Task: estimate the r2SCAN result for the yttrium nickel aluminum silicide Y3NiAl3Si2 in P-62m, hexagonal.
Answer: formation energy from the elements -0.8 eV per atom

Task: estimate the HSE06 result for YAl3I12 in R3c.
Answer: calculated energy gap including spin-orbit interaction 2.32 eV

Q: What does r2SCAN give for the calcium cadmium oxide Ca2CdO3 in C2/m, monoclinic?
A: The formation energy from the elements is -2.6 eV per atom.

Q: What does r2SCAN give for Mn5OsN2 in Cmmm?
A: The modulus of elasticity in shear is 94 GPa and the modulus of elasticity is 232 GPa.

In the lab, Ni1 O4 S1 (Cmcm) shows a volume of 10.68 Å³/atom (diffraction).
Task: estimate the r²SCAN+U result for Ni1 O4 S1 in Cmcm, orthorhombic.
Answer: V/N 11 Å³ per atom

Task: estimate the r²SCAN+U result for the calcium cobalt chromium oxide Ca6CoCr5O24 in I-4m2, tetragonal.
Answer: formation energy from the elements -2.3 eV per atom

Q: What does r2SCAN give for the Pd-Ga-Sn compound Pd3Ga2Sn4 in P-3m1, trigonal?
A: The modulus of elasticity in shear is 21 GPa and the modulus of elasticity is 60 GPa.

Task: estimate the HSE06 result for K1 Mg1 Na1 Se4 Sn1 in I-4, tetragonal.
Answer: calculated direct band gap 2.92 eV

Q: What does r2SCAN give for the (012) surface of CdGeO3 perovskite in Pnma?
A: The surface energy σ is 0.9 J m⁻².

Q: What does r²SCAN+rVV10 give for the silver tin telluride Ag2SnTe3 in Imm2, orthorhombic?
A: The ρ is 6.03 g/cm³, the decomposition energy (negative if stable) is 41 meV/atom, the atomization energy per atom is 3.00 eV per atom and the N(EF) is 0.09 per eV per atom.

Q: What does r2SCAN give for the hafnium tin oxide Hf3SnO7 in P21/c, monoclinic?
A: The ion-clamped dielectric constant (r²SCAN) is 5.14.

Task: estimate the r²SCAN+rVV10 result for the (20-1) surface of NiTe3 in C2/m (no spin).
Answer: surface energy σ 0.3 J m⁻²

Q: What does HSE06 give for the nickel gallium oxide Ni6Ga2O9 in P-31m, trigonal?
A: The total magnetic moment per atom is 0.0 Bohr magnetons per atom.

Task: estimate the r2SCAN result for the barium bismuth oxide Ba2Bi2O5 in Pnma, orthorhombic.
Answer: calculated band gap Eg 2.6 eV

Q: What does r²SCAN, of the electrons alone, at long wavelengths give for YBiO3 in R-3?
A: The birefringence δ is 0.105 and the refraction index is 2.063.

Q: What does r2SCAN give for the (101) face of aluminum titanium osmium oxide Al16Ti7OsO40 in Pmm2, orthorhombic?
A: The surface energy σ is 1.1 J m⁻².